Simulation summary

Q: What does WC give for Al₄PAsSb₂ (I4̄)?
A: The enthalpy of formation is -0.31 eV/atom.

Task: estimate the PW91 result for SnSi₂ (tin silicide) (Fm3̄m).
Answer: enthalpy of formation 0.76 eV/atom

Q: What does DFT-PBE give for the Li-Mn-Zn compound Li₃Mn₂Zn₃ (P4mm)?
A: The enthalpy of formation is 0.10 eV/atom.

Task: estimate the DFT-PBE result for the Lu-Nd-V-Cd compound Lu₅Nd₃VCd₃ (P6₃mc).
Answer: enthalpy of formation -0.06 eV/atom

Q: What does r²SCAN+rVV10 give for TiHfC2 (P3m1)?
A: The enthalpy of formation is -0.79 eV/atom.

As measured, PtFe (P4/mmm) has a formation enthalpy of -46 kJ/mol (high-temperature direct synthesis calorimetry).
Task: estimate the SevenNet-l3i5 (machine-learned potential) result for the Pt-Fe compound PtFe (R3̄m) (remark: not the ground state).
Answer: enthalpy of formation 0.14 eV/atom

Q: What does DFT-PBE give for Nb₂Ti₃CN₄ (R3m) (remark: doubtful: it includes the strain energy of another functional's geometry)?
A: The enthalpy of formation is -1.28 eV/atom.

In the lab, ZnSe (F-43m) shows a formation enthalpy of -163 kJ/mol, or -0.8447 eV/atom (298 K).
Task: estimate the PET-OMat-S (machine-learned potential) result for rock-salt zinc(II) selenide (remark: doubtful: it includes the strain energy of another functional's geometry).
Answer: enthalpy of formation -0.39 eV/atom

Q: What does DFT (LDA) give for GaIn₂P₂Sb (I4mm)?
A: The enthalpy of formation is 0.09 eV/atom.

Task: estimate the DFT (r2SCAN) result for Ru₂Cl₃Br₃ (Pm) (remark: doubtful: it includes the strain energy of another functional's geometry).
Answer: enthalpy of formation -0.66 eV/atom

Task: estimate the SevenNet-l3i5 (machine-learned potential) result for the Mo-Re compound Mo₃Re₇ (P3m1).
Answer: enthalpy of formation 0.12 eV/atom

Q: What does DFT (r2SCAN) give for fluorite-type Ga₂Pt?
A: The enthalpy of formation is -0.64 eV/atom.